First-principles data

La<sub>2</sub>Pt<sub>2</sub>CuAuZn<sub>4</sub> [P-4m2] / r2SCAN / density of electronic states g(E) within roughly 0.2 eV on either side of the Fermi level 0.532 states/eV per atom
Ni4Ag3In3 [P2/m] / r2SCAN / density of electronic states g(E) within roughly 0.2 eV on either side of the Fermi level 0.546 states/eV per atom / Voigt–Reuss–Hill shear modulus 30.80 GPa / Young's modulus E in the Hill approximation 84.56 GPa / Poisson's ratio (Hill) 0.373 / polycrystalline longitudinal sound velocity 4.113 km/s / polycrystalline shear wave velocity 1.853 km/s
V<sub>3</sub>CP [Cmcm], ε<sub>biax</sub> = +1% in the (001) plane, all other strains zero / PBEsol / density of electronic states g(E) within roughly 0.2 eV on either side of the Fermi level 0.754 states/eV per atom / ΔE vs. the undeformed cell 3.083 meV/atom / average in-plane stress (tensile positive) 4.820 GPa
ScHfBi [P4/nmm] / PBEsol / density of electronic states g(E) within roughly 0.2 eV on either side of the Fermi level 0.842 states/eV per atom / Voigt–Reuss–Hill shear modulus 29.64 GPa / Young's modulus E in the Hill approximation 79.65 GPa / C<sub>11</sub> 102.0 GPa / C<sub>12</sub> 70.77 GPa / C<sub>13</sub> 68.24 GPa
Mn<sub>3</sub>FeAl<sub>4</sub> [P4/mmm] / PBEsol / density of electronic states g(E) within roughly 0.2 eV on either side of the Fermi level 0.748 states/eV per atom / near-E<sub>F</sub> spin polarization -50.92 % / maximum local spin moment 2.017 μB / MAE per atom (> 0 for easy axis) 0.100 meV/atom / magnetocrystalline anisotropy energy density (positive for an easy axis) 1.307 MJ/m³ / m<sub>L</sub> (most magnetic element) 0.044 μB
In4AlN3Sb2 [Imm2] / PBEsol / density of electronic states g(E) within roughly 0.2 eV on either side of the Fermi level 0.181 states/eV per atom
WTa<sub>2</sub>S<sub>4</sub>Se<sub>2</sub> [P-6m2], -1.5% isotropic strain within the (0001) plane / r2SCAN-L / density of electronic states g(E) within roughly 0.2 eV on either side of the Fermi level 0.578 states/eV per atom
Mg4PdAg2 [R-3m] / HSE06 / density of electronic states g(E) within roughly 0.2 eV on either side of the Fermi level 0.315 states/eV per atom
Hf<sub>5</sub>ZrSe<sub>3</sub> [R3], lattice fixed to that of Hf<sub>5</sub>ZrS<sub>3</sub> / HSE06 / density of electronic states g(E) within roughly 0.2 eV on either side of the Fermi level 0.220 states/eV per atom
ScTaRuIn [P4mm] / r2SCAN / density of electronic states g(E) within roughly 0.2 eV on either side of the Fermi level 0.756 states/eV per atom / Fermi-surface average of v<sub>F</sub> 2.356 10⁵ m/s
Gd2NiZn3 [Pmm2], +0.75% uniaxial strain along [010] / PBEsol / density of electronic states g(E) within roughly 0.2 eV on either side of the Fermi level 0.791 states/eV per atom / near-E<sub>F</sub> spin polarization 0.79 % / maximum local spin moment 6.840 μB / ΔE vs. the undeformed cell 0.228 meV/atom / tension-positive uniaxial stress 0.684 GPa
Y<sub>2</sub>Mn<sub>2</sub>Ga<sub>2</sub>B [C2/m] / HSE06 / density of electronic states g(E) within roughly 0.2 eV on either side of the Fermi level 0.356 states/eV per atom
Zr<sub>3</sub>S<sub>4</sub>Te<sub>2</sub> [P3m1], pressure: 1.5 GPa / r2SCAN / density of electronic states g(E) within roughly 0.2 eV on either side of the Fermi level 0.216 states/eV per atom
LaIrPdSb<sub>2</sub> [P4/nmm], uniaxial strain ∥ [001]: -4.5%, transverse dimensions constant / PBEsol / density of electronic states g(E) within roughly 0.2 eV on either side of the Fermi level 0.414 states/eV per atom / ΔE vs. the undeformed cell 26.92 meV/atom / tension-positive uniaxial stress -8.798 GPa
Sc<sub>4</sub>AsTe<sub>4</sub> [I4/m] / MVS / density of electronic states g(E) within roughly 0.2 eV on either side of the Fermi level 0.413 states/eV per atom
ditantalum silicide [I4/mcm], under uniaxial strain of +1.6% in the [100] direction / HSE06 / density of electronic states g(E) within roughly 0.2 eV on either side of the Fermi level 0.378 states/eV per atom / ΔE vs. the undeformed cell 2.737 meV/atom / tension-positive uniaxial stress 3.707 GPa
TaMnCu6 [P4/mmm] / PBEsol / density of electronic states g(E) within roughly 0.2 eV on either side of the Fermi level 0.513 states/eV per atom / near-E<sub>F</sub> spin polarization -12.44 % / maximum local spin moment 3.293 μB / m<sub>L</sub> (most magnetic element) 0.003 μB
Sc<sub>5</sub>Pt<sub>4</sub>In [P4/mmm] / PBEsol (remark: doubtful) / density of electronic states g(E) within roughly 0.2 eV on either side of the Fermi level 0.623 states/eV per atom
MoRuCo<sub>2</sub> [I4/mmm] / MVS / density of electronic states g(E) within roughly 0.2 eV on either side of the Fermi level 1.183 states/eV per atom / Fermi-surface average of v<sub>F</sub> 2.604 10⁵ m/s
Ni<sub>2</sub>Pt<sub>7</sub> [Fmmm] / HSE06 / density of electronic states g(E) within roughly 0.2 eV on either side of the Fermi level 0.477 states/eV per atom / near-E<sub>F</sub> spin polarization -4.14 % / maximum local spin moment 1.412 μB
SmCoSi [P4/nmm] / PBEsol / density of electronic states g(E) within roughly 0.2 eV on either side of the Fermi level 3.163 states/eV per atom / near-E<sub>F</sub> spin polarization 79.35 % / maximum local spin moment 5.487 μB
FeRh<sub>4</sub>ZnSn<sub>2</sub> [P4/mmm] / PBEsol (remark: not the ground state) / density of electronic states g(E) within roughly 0.2 eV on either side of the Fermi level 0.630 states/eV per atom / near-E<sub>F</sub> spin polarization -59.86 % / maximum local spin moment 3.081 μB / MAE per atom (> 0 for easy axis) -0.053 meV/atom / magnetocrystalline anisotropy energy density (positive for an easy axis) -0.575 MJ/m³ / m<sub>L</sub> (most magnetic element) 0.105 μB
Nb<sub>2</sub>CoSb [P2<sub>1</sub>/m] / HSE06 / density of electronic states g(E) within roughly 0.2 eV on either side of the Fermi level 0.287 states/eV per atom / near-E<sub>F</sub> spin polarization 3.93 % / maximum local spin moment 1.841 μB
Ba<sub>5</sub>Sn [P4/mmm], lattice fixed to that of Ba<sub>5</sub>Ga / HSEsol (remark: doubtful) / density of electronic states g(E) within roughly 0.2 eV on either side of the Fermi level 1.084 states/eV per atom
Mo2PtS6 [C2/m], at 6 GPa / r2SCAN+D3(BJ) / density of electronic states g(E) within roughly 0.2 eV on either side of the Fermi level 0.274 states/eV per atom
Nb<sub>3</sub>SnC [Cmcm], +2% isotropic strain within the (100) plane / r2SCAN (remark: doubtful) / density of electronic states g(E) within roughly 0.2 eV on either side of the Fermi level 0.667 states/eV per atom / ΔE vs. the undeformed cell 7.872 meV/atom
Fe<sub>3</sub>Co<sub>4</sub>Si<sub>2</sub> [P-3m1] / HISS / density of electronic states g(E) within roughly 0.2 eV on either side of the Fermi level 0.249 states/eV per atom / near-E<sub>F</sub> spin polarization -14.70 % / maximum local spin moment 3.279 μB
CoNi4Al5 [P3m1], -3.6% biaxial strain in the (0001) plane / PBEsol / density of electronic states g(E) within roughly 0.2 eV on either side of the Fermi level 0.718 states/eV per atom / near-E<sub>F</sub> spin polarization -21.52 % / maximum local spin moment 1.101 μB / ΔE vs. the undeformed cell 30.08 meV/atom / average in-plane stress (tensile positive) -11.37 GPa
YPdAl<sub>5</sub> [P4/mmm] / LDA (VWN) / density of electronic states g(E) within roughly 0.2 eV on either side of the Fermi level 0.321 states/eV per atom
MnCo2Al4 [R-3m] / mBEEF / density of electronic states g(E) within roughly 0.2 eV on either side of the Fermi level 0.384 states/eV per atom / near-E<sub>F</sub> spin polarization -21.96 % / maximum local spin moment 3.186 μB
SrPd<sub>5</sub>Ga<sub>2</sub> [Immm], -2.4% isotropic strain within the (100) plane / SOGGA11 / density of electronic states g(E) within roughly 0.2 eV on either side of the Fermi level 0.285 states/eV per atom
FeNi [Pm-3m] / WC / density of electronic states g(E) within roughly 0.2 eV on either side of the Fermi level 1.575 states/eV per atom / Fermi-surface average of v<sub>F</sub> 2.630 10⁵ m/s / near-E<sub>F</sub> spin polarization -78.64 % / maximum local spin moment 2.715 μB [expt.: FeNi (alloy, Fm-3m): ordered moment = 2.6 μB (for Fe, neutron diffuse scattering)]